{"compound": "calcium rhodium zinc phosphide Ca2Rh3ZnP4", "space_group": "P-4m2, no. 115", "method": "r²SCAN", "ΔH_f [eV per atom]": -0.92}
{"compound": "L10 TaIr(1 1 2)", "method": "r²SCAN", "E_surf [J m⁻²]": 2.76}
{"compound": "BiMnO3", "space_group": "Pnma", "method": "HSE06", "maximum local magnetic moment [μB]": 3.29, "magnetization [T]": 0.00, "E(lowest non-FM order) − E(FM) [meV per magnetic atom]": -4, "experiment": "BiMnO3 (monoclinic perovskite, C2): ordered moment = 3.2 μB (for Mn, 20 K, neutron powder diffraction); BiMnO3 (phase not stated): saturation moment per atom = 0.72 μB (bulk, low temperature, per perovskite unit cell)"}
{"compound": "CsAuCl2", "space_group": "P4/mmm", "method": "r²SCAN+rVV10", "calculated smallest direct gap [eV]": 3.83}
{"compound": "SrCoGe2O6", "space_group": "R-3, no. 148", "method": "r²SCAN+U", "density [g cm⁻³]": 4.86, "energy relative to competing phases [meV atom⁻¹]": 48}
{"compound": "nickel manganese oxide Ni3Mn2O6", "space_group": "C2, no. 5", "method": "r²SCAN+U", "density [g cm⁻³]": 5.69, "energy relative to competing phases [meV atom⁻¹]": 68}
{"compound": "Cs5SeI3", "space_group": "P6_3/mcm, no. 193", "method": "HSE06", "calculated VBM–CBM gap [eV]": 2.21}
{"compound": "YTiIr", "space_group": "P4/nmm", "method": "GGA-PBE", "atomic volume [Å^3/atom]": 21.1}
{"compound": "cesium mercury chloride CsHgCl3", "space_group": "I4/mcm, no. 140", "method": "HSE06, on r²SCAN's cells", "pressure derivative of the HSE06 energy gap [meV per GPa]": -366.2}
{"compound": "indium protactinium fluoride InPaF6", "space_group": "I4, no. 79", "method": "r²SCAN", "net spin moment [Bohr magnetons per atom]": 0.00}
{"compound": "cerium chromium osmium oxide CeCrOsO6", "space_group": "P-31c, no. 163", "method": "r²SCAN with spin-orbit coupling, self-consistent", "magnetic anisotropy constant K (r²SCAN, self-consistent) [MJ/m³]": 4.66, "MCA energy per magnetic atom calculated self-consistently with r²SCAN [meV]": 1.612}
{"compound": "silver cadmium hafnium telluride Ag2CdHfTe4", "space_group": "P-42m, no. 111", "method": "r²SCAN+rVV10", "ΔH_f [eV per atom]": -0.47}
{"compound": "iron cobalt boride Fe3CoB8", "space_group": "Pm, no. 6", "system": "double counting: fixed, kelvin: 600", "method": "PBEsol+DMFT at 600 K with a fixed double counting", "proportion of states on the magnetic ions at the poorer edge of the DMFT band gap, defined as 0 if the gap is absent or set by a broad band [%]": 0.0}
{"compound": "Cs2LiSbBr6", "space_group": "Fm-3m, no. 225", "method": "r²SCAN+rVV10", "calculated VBM–CBM gap [eV]": 2.60}
{"compound": "magnesium aluminum hydride MgAl2H8", "space_group": "Cmmm, no. 65", "method": "r²SCAN", "density [g cm⁻³]": 1.38, "energy relative to competing phases [meV atom⁻¹]": 27, "cohesive energy [eV per atom]": 2.60, "experiment": "MgAl2H8 (P-3m1): density = 1.1 g/cm³"}
{"compound": "Ag-Cd compound AgCd", "space_group": "Fd-3m, no. 227", "method": "r²SCAN", "ΔH_f [eV per atom]": -0.03, "experiment": "AgCd (Pm-3m): formation enthalpy = -10.9 kJ/mol (298 K)"}
{"compound": "thallium cobalt oxide TlCoO2", "space_group": "I-42d, no. 122", "method": "r²SCAN+rVV10", "ΔH_f [eV per atom]": -0.99}
{"compound": "IrAu4Zn5", "space_group": "Amm2", "method": "r²SCAN", "net spin moment [Bohr magnetons per atom]": 0.00}
{"compound": "copper manganese fluoride CuMnF4", "space_group": "C2/m, no. 12", "method": "GGA-PBE", "atomic volume [Å^3/atom]": 12.7}
{"compound": "lanthanum yttrium oxide LaYO3", "space_group": "P3m1, no. 156", "method": "r²SCAN", "net spin moment [Bohr magnetons per atom]": 0.00}
{"compound": "pyrochlore FeF3", "method": "GGA-PBE", "ΔH_f [eV per atom]": -2.17, "experiment": "FeF3 (trigonal, R-3c): formation enthalpy = -1042 kJ/mol"}
{"compound": "Li2Ba6Cd2S9", "space_group": "P3m1", "method": "GGA-PBEsol", "density [g cm⁻³]": 4.29}
{"compound": "IO2", "space_group": "C2, no. 5", "method": "r²SCAN+rVV10", "calculated VBM–CBM gap [eV]": 2.51}
{"compound": "Ge3As2", "space_group": "C2/m, no. 12", "method": "r²SCAN", "density [g cm⁻³]": 4.58, "energy relative to competing phases [meV atom⁻¹]": 17, "cohesive energy [eV per atom]": 3.51}
{"compound": "O'3-NaNiO2", "space_group": "C2/m", "method": "r²SCAN+U", "atomic volume [Å^3/atom]": 9.8, "experiment": "volume = 9.98 Å³/atom (diffraction)"}
{"compound": "rubidium potassium iron fluoride RbKFe2F6", "space_group": "I422, no. 97", "system": "transition: Néel", "method": "r²SCAN linear response", "linear-response magnon bandwidth W [meV]": 25, "magnon velocity from linear response [km/s]": 9.5}
{"compound": "sodium yttrium iodide Na3YI6", "space_group": "R-3, no. 148", "method": "GGA-PBE", "shear modulus [GPa]": 5.2, "tensile modulus [GPa]": 13}
{"compound": "Er-Ru-Sn compound ErRuSn", "space_group": "Pnma, no. 62", "method": "GGA-PBE", "atomic volume [Å^3/atom]": 21.4}
{"compound": "LaGa2(BO3)3", "space_group": "P321, no. 150", "method": "r²SCAN", "ΔH_f [eV per atom]": -2.66}
{"compound": "YbOCl", "space_group": "P4/nmm, no. 129", "method": "r²SCAN", "atomic volume [Å^3/atom]": 17.3}
{"compound": "KBaAu3Sb2", "space_group": "R-3m", "method": "HSE06", "calculated smallest direct gap [eV]": 0.10}
{"compound": "Ba2Ac4CoIn2", "space_group": "Immm", "method": "r²SCAN", "ΔH_f [eV per atom]": -0.20}